Calculated properties

We ran PBEsol on Ba2LaSbO6 (C2/m) (on the lattice of Ba2LaBiO6) and found that its static dielectric constant is 32.1. As measured, unstrained Ba2LaSbO6 (R-3) has a static permittivity of 15.8 (polycrystal, resonant modes of a filled microwave cavity).
When HfZr4S3Se7 (P3m1) (+3% uniaxial strain along [11-20]) is calculated with CHGNet 0.3.0+D3(BJ) (machine-learned potential), the mean atomic volume is 24.0 Å^3/atom.
When Cd5STe4 (R3m) is calculated with HSE06, the lowest zone-center optical phonon frequency (negative if imaginary) is 22.49 1/cm.
We ran r²SCAN on chalcopyrite CuBSe2 (I-42d) (+0.5% biaxial strain in the (001) plane) and found that its computed bandgap is 1.68 eV.
We ran N12 on Pt3Se2 (R32) and found that its formation energy is -0.07 eV per atom.
We ran AM05 on K2PdS3 (C2/m) (remark: doubtful: it includes the strain energy of another functional's geometry) and found that its formation energy is -0.55 eV per atom.
We ran r2SCAN+rVV10 on HfTi4S10 (C2/m) and found that its mean atomic volume is 19.9 Å^3/atom.
We ran Tersoff (force field) on Ge3Si2 (R-3m) and found that its mean atomic volume is 21.5 Å^3/atom.
We ran RPA@r2SCAN on TiAuGa (F-43m) and found that its formation energy is -0.38 eV per atom.
When TaRh (Pmma) is calculated with PBEsol, the formation energy is -0.44 eV per atom.
We ran r²SCAN on CdPbTeO6 (P312) and found that its lowest zone-center optical phonon frequency (negative if imaginary) is 69.56 1/cm.
We ran MACE-MPA-0 (machine-learned potential) on TiNiZnIn (F-43m) and found that its formation energy is -0.19 eV per atom.
When CaMgRh2N2 (P4/mmm) is calculated with PBEsol+DMFT, the largest persistent d-electron local moment in the paramagnet is 0.092 μ_B, the instantaneous d-shell moment (maximum over sites) is 1.243 μ_B and the m*/m_band is 1.125.
We ran MGGAC on PbCd2S3 (Imm2) (remark: doubtful) and found that its directionally averaged hole effective mass (harmonic mean) is 1.410 m₀.
When Ni2GeO4 (Fd-3m) (at 8 GPa) is calculated with MS-B86bl, the highest spin moment of any atom is 1.648 μ_B. Experimentally, Ni2GeO4 (spinel, Fd-3m) at ambient pressure has an ordered moment of 2.2 μB (for Ni, neutron diffraction).
When Nb2Cu (I4/mcm) is calculated with HSE06, the formation energy is 0.15 eV per atom.
When ZrNiAs (P63/mmc) is calculated with MS-PBEl, the formation energy is -0.96 eV per atom.
We ran PBE0 on K2AuP (Cmcm) and found that its computed bandgap is 1.93 eV.
We ran HSE06 on Li2RaGeSe4 (I-42m) and found that its formation energy is -1.27 eV per atom.
When CaO2 (Cmcm) is calculated with PBEsol, the mean atomic volume is 13.9 Å^3/atom.
We ran HISS+SOC on Al7P2Sb5 (R3m) (on the lattice of Ga7P2Sb5) and found that its computed bandgap is 1.03 eV.
When TaCo2Ga (Fm-3m) (-2.4% biaxial strain in the (001) plane) is calculated with PBEsol+DMFT, the largest persistent d-electron local moment in the paramagnet is 0.458 μ_B, the instantaneous d-shell moment (maximum over sites) is 1.450 μ_B and the m*/m_band is 1.812.
When MoGeP (P4/nmm) is calculated with WC, the average DOS within approximately ±0.2 eV of the Fermi level is 0.776 states/eV per atom.
We ran PBEsol on NiAs-type ScTe and found that its mean atomic volume is 24.6 Å^3/atom.